Simulation summary

| crystal | space group | system | measured | functional | remark | result |
|---|---|---|---|---|---|---|
| triclinic Hf2S3Se5Zr2 | P1 | - | - | r2SCAN+D3(BJ) | - | calculated maximum gap around the Fermi energy 0.610 eV; calculated E_gap (HOMO-LUMO) 0.610 eV |
| monoclinic Al2GaN3 | C2/m | substitutional carbon on the nitrogen site (C_N) (site 1 of 4), 1 of 18 replaced | Al2GaN3 (alloy, P63mc): band gap = 4.87 eV (film, optical transmittance and reflectance) | r2SCAN meta-GGA | - | calculated maximum gap around the Fermi energy 3.048 eV; calculated E_gap (HOMO-LUMO) 0.000 eV |
| zeta-niobium pentoxide | - | substitutional selenium on the niobium site (Se_Nb), 1 of 8 replaced | Nb2O5 (phase not stated): band gap = 3.4 eV (n-type) | r2SCAN meta-GGA | - | calculated maximum gap around the Fermi energy 2.022 eV; calculated E_gap (HOMO-LUMO) 0.490 eV |
| tetragonal In6N8SiZn | P-42m | - | - | HISS | - | calculated maximum gap around the Fermi energy 1.637 eV; calculated E_gap (HOMO-LUMO) 1.637 eV |
| rhombohedral potassium niobate | - | - | - | HSE06 hybrid DFT | - | calculated maximum gap around the Fermi energy 3.529 eV; calculated E_gap (HOMO-LUMO) 3.529 eV |
| tetragonal potassium uranate | I4/mmm | neutral vacant oxygen site (Va_O) (2-fold site), 35-atom supercell | - | HSE06 hybrid DFT | - | calculated maximum gap around the Fermi energy 2.075 eV; calculated E_gap (HOMO-LUMO) 0.659 eV; net μ_spin per cell 2 μB; largest atomic spin magnetic moment 1.083 μB |
| monoclinic barium carbide | C2/c | - | - | HSE06 hybrid DFT | - | calculated maximum gap around the Fermi energy 3.268 eV; calculated E_gap (HOMO-LUMO) 3.268 eV |
| wurtzite zinc selenide | - | substitutional tin on the zinc site (Sn_Zn), 1 of 18 replaced | undoped ZnSe (wurtzite, P63mc): band gap = 2.8 eV | RS-DDH | - | calculated maximum gap around the Fermi energy 1.374 eV; calculated E_gap (HOMO-LUMO) 1.374 eV |
| monoclinic yttrium orthovanadate | C2/c | substitutional silver on the vanadium site (Ag_V), 1 of 4 replaced | undoped YVO4 (I41/amd): band gap = 3.5 eV | r2SCAN0 | doubtful | calculated maximum gap around the Fermi energy 2.500 eV |
| triclinic BaScTe3 | P-1 | substitutional lutetium on the scandium site (Lu_Sc), 1 of 6 replaced | - | r2SCAN meta-GGA | - | calculated maximum gap around the Fermi energy 1.178 eV; calculated E_gap (HOMO-LUMO) 1.178 eV |
| PbCd2STe2 | P3m1 | neutral S vacancy, 24-atom cell | - | rev-vdW-DF2 | doubtful: it relaxed to a cell whose proportions differ from the given one's by over 8% | calculated maximum gap around the Fermi energy 0.639 eV; calculated E_gap (HOMO-LUMO) 0.324 eV |
| monoclinic LaO2 | C2/m | substitutional selenium on the oxygen site (Se_O) (5-fold site), 1 of 36 replaced | - | mTASK | - | calculated maximum gap around the Fermi energy 4.034 eV; calculated E_gap (HOMO-LUMO) 4.034 eV |